First-principles data

crystal; symmetry; case; method; volume [Å³/atom]; experiment
chalcopyrite CGSe; -; under 1 GPa pressure; DFT (PBEsol); 21.2; CuGaSe2 (I-42d) at ambient pressure: volume 21.76 Å³/atom (293 K, diffraction)
InSiS3; C2/m; -; r2SCAN+D3(BJ); 22.2; -
Hf3GeO8; Immm, No. 71; -; DFT (PBEsol); 11.7; -
Al2NiTi; P4/mmm, No. 123; -; TM; 13.7; -
K3F2Cl; P-3m1; -; MS1; 23.3; -
TlKI2; R3m, No. 160; -; r2SCAN meta-GGA; 44.7; -
TiHfSe4; P2/m, No. 10; -; rVV10; 24.1; -
AlPdMg5; P4/mmm, No. 123; -; DFT (PBEsol); 20.2; -
Zr3SiSe; Cmcm, No. 63; -; HSE06 hybrid DFT; 20.5; -
Ga2Sc2YN5; I4/mmm, No. 139; -; SevenNet-0 (machine-learned potential); 11.7; -
PdSiGe; Pmn2_1, No. 31; -; OFR2; 16.5; -
BiAuKCs; Ama2, No. 40; -; DFT-LDA; 36.7; -